Simulation summary

Li2TiTeO6 in P2/c, No. 13 | HSE06 | volume per atom 10.5 A^3/atom
Bi2Ga4O9 in Pbam, No. 55 | HSE06 | volume per atom 13.1 A^3/atom; vs experiment: volume 13.00 Å³/atom (diffraction)